Compound; Symmetry; Case; experiment; Theory; Remark; Volume [A^3/atom]
ordered Ba0.25Sr0.75Pb; Cm; biaxially strained by +1% in the (001) plane; -; PBE; -; 39
InAuPdSn; P3m1; -; -; r²SCAN; -; 21
ordered GaP0.75As0.25; P-4m2; -; -; PBE; -; 22
antifluorite Rb2Se; Fm-3m; at 2 GPa; Rb2Se (Fm-3m) at ambient pressure: volume = 42.97 Å³/atom (diffraction); PBEsol; -; 38
Sn2CO6; C2; -; -; r²SCAN; -; 12
ordered Ga0.5Al0.5N; Pm; biaxially strained by -0.75% in the (100) plane; -; PET-OMat-S+D3(BJ) (machine-learned potential); -; 9
Sb2FeNiS2; Pm; -; -; PET-OMat-S (machine-learned potential); -; 18
Ti3Hf2C2N3; Cm; biaxially strained by -3% in the (010) plane; -; PBEsol; -; 10
ordered W0.75Mo0.25S2; P-6m2; -0.5% [1-100] uniaxial strain; -; PBE+D3(BJ); -; 17
Cu2InGaS4; I-4; -; -; PET-MAD-S 1.6 (machine-learned potential); -; 20
NaV4BiO8; R3m; -; -; PBE; doubtful; 11
TlSe-type thallium indium sulfide; I4/mcm; -; TlInS2 (P63/mmc): volume = 23.43 Å³/atom (diffraction); r²SCAN; -; 26